Calculated properties

compound	symmetry	method	calculated band gap [eV]	measured
Gd4TeSeS4	No. 10	r²SCAN+D3	1.98	-
In2AlI7	No. 1	HSE	3.08	-
Cs2LiFeF6	No. 58	r²SCAN+U	3.90	-
SrSiB2O6	No. 40	GGA-PBE	4.93	-
Y2Fe8Co9	R-3m	r²SCAN	0.00	-
AgMnCrO4	No. 74	r²SCAN+U	0.47	-
Ag2SrSnSe4	No. 121	HSE	0.37	-
Y-211 (BaY2CuO5)	-	HSE	3.78	-
ZrNCl	No. 198	DD-r²SCANH with spin-orbit coupling	3.93	ZrNCl (R-3m): band gap = 2.5 eV
BaHCl	No. 129	HSE	4.52	-
KHgP	P63/mmc	r²SCAN+rVV10	0.00	-
Cs4NiO5	No. 2	r²SCAN+U	0.36	-
Fe2O(PO4)	No. 109	HSE	1.19	-
FeOF	P31m	HSE	3.40	-
Si3KrO6	No. 141	r²SCAN	6.43	-
OsSiSe	No. 14	HSE	1.34	-